We ran perturbation theory (r²SCAN) on rhombohedral BaTiO3 in R3m (temperature: 300, bands: hse06, carriers: holes, doping: 19) and found that its ε_∞ used in AMSET is 5.3.
We ran DFT (PBE) on Na3ScAg2 in P4/mmm and found that its mass density is 3.43 g/cm^3, its ΔE vs. competing phases is 62 meV atom⁻¹, its energy of cohesion is 2.17 eV atom⁻¹ and its density of states at the Fermi energy is 0.54 per eV per atom.
When ThMoB4 in Cmmm is calculated with r2SCAN meta-GGA, the cell volume per atom is 11.4 Å^3/atom. When it is measured, the volume is 11.35 Å³/atom (diffraction).
When HfCu2P2 in P-3m1 is calculated with r2SCAN meta-GGA, the shear modulus μ is 71.8 GPa and the elastic modulus (E) is 184 GPa.
We ran r2SCAN meta-GGA on RhPdPb4 in I422 and found that its net spin moment is 0.00 μB per atom.
When La6Ge3I5 in C2/m is calculated with r²SCAN+rVV10, from the Fermi surface, the average plasma frequency ω_p is 1.69 eV.
When CsPbClF2 in P4mm is calculated with DFT (PBEsol), the calculated E_g^dir is 3.22 eV.
When NaLiBi2 in Fm-3m is calculated with r²SCAN+rVV10, the cell volume per atom is 25.2 Å^3/atom.